- Tl2CeP2S7 (P21/c): r2SCAN meta-GGA cell parameter a 9.557 Å, unit-cell edge length b 6.769 Å, c-axis lattice parameter 20.687 Å, angle between the a and c axes 108.88 degrees
- Ba5In4Te4S7 (Imm2): rev-vdW-DF2 volume 31.6 Å3/atom; vs experimental value: volume 31.43 Å³/atom (293 K, diffraction)
- zircon dysprosium orthovanadate: HSEsol cell parameter a 7.064 Å, c-axis lattice parameter 6.206 Å; vs experimental value: a = 7.135, c = 6.288 Å (diffraction)
- Ta5Ge3 (I4/mcm): r2SCAN meta-GGA cell parameter a 6.635 Å, c-axis lattice parameter 12.030 Å; vs experimental value: a = 6.6, c = 12.01 Å (α, tetragonal)
- brucite MDH: SCAN, Reuss's bound, as under hydrostatic pressure bulk modulus K 50 GPa; vs experimental value: bulk modulus 42 GPa (brucite)
- wolframite nickel tungsten oxide: PBE+U ε_inf 5.21
- CePO4 (P21/c): r2SCAN+rVV10 net spin moment 0.17 Bohr magnetons per atom
- calcite-type gallium orthoborate: DFT-LDA volume 8.3 Å3/atom; vs experimental value: volume 8.53 Å³/atom (100 K, diffraction)